{"compound": "cubic strontium dichloride", "system": "point defect V(Cl)⁰, calculated in a cell of 24 atoms", "method": "HSE06 hybrid DFT", "computed largest gap near EF [eV]": 4.705, "computed E_LUMO − E_HOMO [eV]": 0.996, "total spin moment ms of the cell [μB]": 1, "largest local spin magnetic moment μ_spin [μB]": 0.025, "experimental value": "undoped SrCl2 (Fm-3m): band gap 7.5 eV (Cl K and L2)"}
{"compound": "HgMgS₄Zn₂", "space_group": "P3m1, No. 156", "method": "r2SCAN meta-GGA", "computed largest gap near EF [eV]": 1.359, "computed E_LUMO − E_HOMO [eV]": 1.359}
{"compound": "GaAlO3", "space_group": "Cm", "system": "neutral Al-on-Ga antisite (4-fold site), 30-atom cell", "method": "LAK", "computed largest gap near EF [eV]": 4.118, "computed E_LUMO − E_HOMO [eV]": 4.118, "experimental value": "GaAlO3 (alloy, R-3c): band gap 6.45 eV (film, XPS energy-loss onset)"}
{"compound": "YGaO3", "space_group": "R32", "system": "neutral O vacancy (next to 2 Ga and 2 Y), 40-atom cell", "method": "GGA-PBEsol", "computed largest gap near EF [eV]": 1.680, "computed E_LUMO − E_HOMO [eV]": 1.680}